formula, symmetry, method, result, measured
β-FeNaO2, -, vdW-DF-cx, average volume per atom 14 Å^3/atom, volume = 13.60 Å³/atom (diffraction)
Ba5(BO3)3F, Pnma, r2SCAN+rVV10, ΔHf -3.2 eV per atom, -
AlB2-type TiB2, P6/mmm, vdW-DF2, elastic stiffness coefficient c33 401 GPa; elastic stiffness coefficient c44 225 GPa; elastic stiffness coefficient c66 266 GPa, "C33 = 439.3 GPa (single crystal), C44 = 262.6 GPa (single crystal, 300 K), C66 = 302.7 GPa (resonant ultrasound spectroscopy)"
CaNO2Ta, Pmc21, PBE0, cell parameter a 7.783 Å; b lattice parameter 5.562 Å; c 5.667 Å, -
Pt2B, P63/mmc, vdW-DF-cx, magnetic moment 0.0 Bohr magnetons per atom, -
rock-salt TiC, Fm-3m, PBE0, average volume per atom 10 Å^3/atom, volume = 10.13 Å³/atom (diffraction)
helvine (Be3Mn4O12SSi3), -, BEEF-vdW, theoretical bandgap energy 2.9 eV, -
InVO4, Cmcm, PBE0, average volume per atom 14 Å^3/atom, volume = 13.53 Å³/atom (diffraction)
Ni2Si, Pnma, r2SCAN, ΔHf -0.5 eV per atom, formation enthalpy = -141 kJ/mol (thermochemical value of Oelsen and Samson-Himmelstjerna)
RhTi, P4/mmm, revPBE, vL 5.47 km s⁻¹; S-wave velocity VS 2.42 km s⁻¹; T_Debye 327 K, RhTi (phase not stated): Debye temperature = 383 K (calorimetric)
tetragonal BFe2, -, BLYP, cell parameter a 5.105 Å; c 4.315 Å, "a = 5.109, c = 4.249 Å (tetragonal I4/mcm, 0 K)"
zircon O4TbV, -, HSEsol, bulk elastic modulus 149 GPa, "bulk modulus = 122 GPa (zircon, powder, 300 K, high-pressure synchrotron XRD)"